Computed values

## Nb1 O8 Ru3 in Cmmm, #65, at p = 6 GPa
GFN1-xTB (tight binding) results
mean atomic volume: 10.3 Å^3/atom

## Hf1 O9 Sr3 Ti2 in P-3m1, #164, (0001) biaxial strain, ε = -3%
DFT-PBEsol results
calculated band gap: 2.15 eV

## Mo1 S3 Ta1 Te1 in P3m1, #156
PBE+D3(BJ) results
N(E) within ~0.2 eV of E_F: 0.521 states/eV per atom
unscreened plasma energy averaged over polarisation directions: 2.180 eV
in-plane Drude plasma frequency: 2.668 eV
Drude plasma frequency for light polarized along c: 0.139 eV
direction-averaged resistivity scaling figure of merit (ρ_0λ): 33.31 10⁻¹⁶ Ω m²
ρ_0λ within the basal plane: 22.24 10⁻¹⁶ Ω m²

## Ni1 Ru1 Si4 in P4/mmm, #123
DFT-PBE results
N(E) within ~0.2 eV of E_F: 0.355 states/eV per atom

## L21 Co2CrSi
PET-OMat-S (machine-learned potential) results
lowest Γ-point phonon frequency excluding acoustic modes (imaginary reported as negative): 230.6 1/cm

## rock-salt CsCl
DFT-r2SCAN results
remark: without LO-TO splitting
ω_max(Γ): 102 1/cm
experiment: CsCl (Pm-3m): highest zone-centre phonon 101 cm⁻¹ (film, far-infrared transmission)

## TiC2O6 in C222
optB88-vdW results
mean atomic volume: 11.6 Å^3/atom

## 2H-Ag, ε_biax = -3.6% in the (0001) plane, all other strains zero
PET-OMAD-S (machine-learned potential) results
remark: without LO-TO splitting
ω_max(Γ): 195 1/cm

## Pb1 S4 Si1 in P-4m2, #115
DFT (LDA) results
remark: doubtful
direction-averaged hole mass m_h (harmonic mean): 1.319 mₑ

## Mg1 S1 in P6_3mc, #186, ε_biax = +2% in the (0001) plane, all other strains zero
DFT-PBEsol results
static dielectric constant: 7.0
experiment: unstrained Mg1 S1 (rock salt, Fm-3m): static permittivity 11

## Ag3 As1 Li3 P1 in P3m1, #156, at p = 10 GPa
DFT-PBEsol results
(V − V_0)/V_0: -12.07 %

## ordered Ge0.375Si0.625 in Pmm2, #25, (001) biaxial strain, ε = +3%
GFN1-xTB (tight binding) results
lowest Γ-point phonon frequency excluding acoustic modes (imaginary reported as negative): 84.09 1/cm